First-principles data

According to DFT-LDA, AlCu (space group P-6m2) (ε_biax = +0.8% in the (0001) plane) (remark: without LO-TO splitting) has a top zone-centre optical mode of 320 cm⁻¹. At the GFN1-xTB (tight binding) level, BN (space group P-6m2) ((0001) plane strained biaxially by +2%, remaining dimensions unchanged) (remark: without LO-TO splitting) shows a top zone-centre optical mode of 1140 cm⁻¹. In experiments on unstrained BN (hexagonal, P63/mmc), the highest zone-centre phonon is 1370 cm⁻¹ (Lorentz oscillator parameters from literature infrared data). According to PET-OMat-S (machine-learned potential), Fe3MnNi2Pt2 (space group Pmmm) (remark: without LO-TO splitting) has a top zone-centre optical mode of 259 cm⁻¹. At the Tersoff (force field) level, Ge3Si (space group P-6m2) (remark: without LO-TO splitting) shows a top zone-centre optical mode of 429 cm⁻¹.